Formula & Space group & Case & experiment & Functional & Remark & Result \\
\hline
W₄S₃Se₄Te & #156 & - & - & HSE06@PBE & - & theoretical smallest direct gap 1.154 eV \\
ordered Sc₀.₅In₀.₅N & #166 & under an applied pressure of 8 GPa & - & GW (G0W0@PBE) & - & theoretical smallest direct gap 3.423 eV \\
ScAg₂ & #139 & - & - & r2SCAN & - & mean density of states in a window of roughly ±0.2 eV centred on E_F 0.377 states/eV per atom; ⟨v_F⟩ 5.491 10⁵ m/s \\
NaLiCo₂O₄ & #10 & - & - & MACE-MPA-0 (machine-learned potential) & - & compression modulus 105 GPa \\
ordered Mg₀.₅Zn₀.₅O & #8 & +0.75% [100] uniaxial strain & - & rigid-ion Morse (force field) & - & atomic volume 11.9 Å³ per atom \\
BaCaTi₂O₆ & #123 & -1% [001] uniaxial strain & - & r²SCANh & - & theoretical smallest direct gap 3.176 eV \\
AuCu3-type ScGa₃ & - & - & - & SCAN & - & E_f -0.59 eV atom⁻¹ \\
HfNb₅N₆ & #187 & - & - & optB86b-vdW & - & mean density of states in a window of roughly ±0.4 eV centred on E_F 0.242 states/eV per atom \\
NaLi2VO4 & Pmn21 & - & - & r2SCAN & - & net magnetization 0.00 μ_B/atom \\
AlPS4 & P-42c & +3% biaxial strain in the (001) plane & - & GW (G0W0@PBE) & - & theoretical smallest direct gap 4.287 eV \\
CsNaGeAs2 & Ima2 & - & - & LDA & - & atomic volume 32.0 Å³ per atom \\
RbLiTa2O6 & Pmm2 & - & - & SevenNet-0 (machine-learned potential) & - & E_f -2.64 eV atom⁻¹ \\
GaAlO₃ & #148 & (10-10) plane strained biaxially by -2.4% & - & PBE & - & strain-induced change in total energy 14.17 meV atom⁻¹; average in-plane normal stress (+ tensile, − compressive) -10.17 GPa \\
ordered Zr₀.₅Ti₀.₅Si & #65 & constrained to the NbTiSi₂ lattice & - & r2SCAN & - & theoretical bandgap energy 0.00 eV \\
MgCoO₂ & #156 & - & - & PET-OMat-S (machine-learned potential) & not the ground state & lowest zone-centre optic mode frequency (negative when imaginary) 127.4 cm⁻¹ \\
Ba₂SrTi₃O₉ & #8 & - & - & MACE-MPA-0+D3(BJ) (machine-learned potential) & without LO-TO splitting & highest optical phonon frequency at Γ 791 cm⁻¹ \\
SnZnTe₂ & - & two-dimensional structure, under an in-plane biaxial strain of +1.5% & - & PBE & doubtful & IP 5.70 eV \\
MnFe₂Pd₄Ni₅ & #25 & - & - & PW91 & - & net magnetization 1.19 μ_B/atom \\
InGa3Sb4 & P3m1 & +3% biaxial strain in the (0001) plane, other dimensions held & - & PBEsol+D3(BJ) & - & strain-induced change in total energy 18.62 meV atom⁻¹; average in-plane normal stress (+ tensile, − compressive) 3.385 GPa \\
ErSb & #225 & constrained to the ErAs lattice & - & TPSS & doubtful & mean density of states in a window of roughly ±0.2 eV centred on E_F 3.139 states/eV per atom; ⟨v_F⟩ 0.695 10⁵ m/s \\
BaAl2ZrO6 & P4/mmm & at 10 GPa & - & MACE-MPA-0 (machine-learned potential) & - & atomic volume 10.3 Å³ per atom \\
MoSe₂ & - & two-dimensional structure, constrained to the NbSe₂ lattice & - & LDA & - & theoretical smallest direct gap 1.159 eV \\
orthorhombic ZnSiN2 & Pna21 & - & - & r2SCAN & - & maximum first-shell Si–neighbour separation r_max 1.751 angstrom \\
CuPt-ordered Ga₀.₅Al₀.₅As & #160 & - & - & GFN1-xTB (tight binding) & - & lowest zone-centre optic mode frequency (negative when imaginary) 43.93 cm⁻¹ \\
RuNi3GeSi3 & Pm & - & - & PET-OMat-S (machine-learned potential) & without LO-TO splitting & highest optical phonon frequency at Γ 419 cm⁻¹ \\
matlockite-type BaFCl & #129 & (001) plane strained biaxially by +1.6% & unstrained BaFCl (P4/nmm): a = 4.394, c = 7.225 Å (diffraction); unstrained BaFCl (tetragonal, P4/nmm): density 4.51 g/cm³ (291 K) & PBE & - & unit cell dimension a 4.498 angstrom; c-axis length 7.190 angstrom; volumetric mass density 4.379 g cm⁻³; average nearest-neighbor distance ⟨d_NN⟩ 2.856 angstrom; minimum first-shell distance around Ba 2.680 angstrom; maximum first-shell Ba–neighbour separation r_max 2.680 angstrom \\
NiSe & #216 & - & - & PBEsol & - & mean density of states in a window of roughly ±0.2 eV centred on E_F 0.962 states/eV per atom; ⟨v_F⟩ 5.495 10⁵ m/s \\
Co3Ni3PdZn & P4mm & - & - & PBEsol & - & net magnetization 0.87 μ_B/atom \\
GaMgInO₄ & #160 & - & - & r2SCAN & - & E_f -2.25 eV atom⁻¹ \\
ordered AgCl₀.₅Br₀.₅ & #38 & - & - & PBE & doubtful: it relaxed to a cell whose proportions differ from the given one's by over 8% & atomic volume 23.9 Å³ per atom \\
IrPtNi2Si4 & Pm & - & - & r2SCAN & - & unit cell dimension a 5.288 angstrom; unit-cell parameter b 3.481 angstrom; c-axis length 5.834 angstrom; volumetric mass density 9.541 g cm⁻³; average nearest-neighbor distance ⟨d_NN⟩ 2.349 angstrom; angle between the a and c axes of the conventional cell 90.28 degrees \\
In₂AuCl₃ & #164 & - & - & HSEsol & - & theoretical bandgap energy 1.67 eV \\